Simulation summary

Be2MgSe3 (#9) was studied in DFT-HSE06, where its theoretical E_gap equals 4.26 eV.
Within r2SCAN+rVV10, PdNa2Br6 (#162) is found to have a theoretical direct band gap of 0.86 eV.
Within r2SCAN+rVV10, NbReO6 (P21/m) is found to have a ρ of 5.85 g/cc, a decomposition energy (negative if stable) of 62 meV per atom and a crystal binding energy relative to isolated atoms of 6.13 eV/atom.
Within DFT-r2SCAN, OsLi (#187) is found to have a modulus of rigidity (G) of 62 GPa and an E of 165 GPa.
H2SO4 (#14) was studied in r2SCAN+D4, where its ΔE_f equals -1.22 eV/atom. In experiments on H2SO4 (phase not stated), the formation enthalpy is -193.1 kcal/mol, or -1.196 eV/atom (from rhombic sulfur and gaseous elements).
AgSmGe (#189) was studied in DFT-PBE (remark: 4f moments left out), where its total magnetic moment per atom equals 0.00 Bohr magnetons per atom.
Within r2SCAN+rVV10, K2TlBiCl6 (P21) is found to have a total magnetic moment per atom of 0.00 Bohr magnetons per atom.
Within DFT-HSE06, Na2Te7 (#148) is found to have a theoretical E_gap of 0.68 eV.
Tl3SbS4 (#2) was studied in DFT-r2SCAN, where its total magnetic moment per atom equals 0.00 Bohr magnetons per atom.
Within DFT-r2SCAN, Mn2LaBaO6 (#148) is found to have a theoretical direct band gap of 0.79 eV.
PtCs2 (#194) was studied in r2SCAN+rVV10, where its modulus of rigidity (G) equals 9 GPa and its E equals 23 GPa.
TiSbI3Cl4 (#186) (gap: HSE06, wavelength: 589, thickness: 500) was studied in r2SCAN+D4 with independent particles and HSE06's gap, at 589 nm, where its refractive index n at 589 nm (below the direct band gap) equals 2.38 and its refractive-index anisotropy Δn at 589 nm (when below the direct energy gap) equals 0.199.
CoOF (#156) was studied in r2SCAN+rVV10, where its ρ equals 5.24 g/cc, its decomposition energy (negative if stable) equals 152 meV per atom and its crystal binding energy relative to isolated atoms equals 4.50 eV/atom.
Within DFT-r2SCAN, AlZnPSe (#31) is found to have a ΔE_f of -0.72 eV/atom.
ZrReMn (Imma) was studied in DFT-PBE, where its ρ equals 11.37 g/cc, its decomposition energy (negative if stable) equals -4 meV per atom, its crystal binding energy relative to isolated atoms equals 6.28 eV/atom and its density of states at the Fermi energy equals 0.87 per eV per atom.
Within DFT-r2SCAN, Ba2(BO3)(NO3) (P21/m) is found to have a ΔE_f of -2.19 eV/atom.
Within HSEsol, Ti2Cs2O5 (#12) is found to have a total magnetic moment per atom of 0.00 Bohr magnetons per atom.
La2Ir9Be4Pb2 (P6/mmm) was studied in DFT-r2SCAN, where its compression modulus equals 160 GPa.
Within DFT-r2SCAN, Be2Au2Y (#139) is found to have a theoretical E_gap of 0.00 eV.
BeB2O4 (Pna21) was studied in DFT-r2SCAN, where its mean atomic volume equals 7.0 Å³/atom.
Within DFT-r2SCAN, Rb2UF6 (Cmcm) is found to have a mean atomic volume of 17.7 Å³/atom. Measurements on it find a volume of 17.70 Å³/atom (diffraction).
Within DFT-HSE06, NbAuTl2O4 (#8) is found to have a theoretical E_gap of 2.64 eV.
Within DFT-r2SCAN, Ni3Gd (#166) is found to have a theoretical E_gap of 0.00 eV.
Within DFT-r2SCAN, Mn5CuNa4O10 (#2) is found to have a maximum local magnetic moment of 3.26 μ_B, a magnetization of 0.00 T and a ferromagnetic stabilization energy relative to the lowest competing magnetic order of -70 meV per magnetic atom.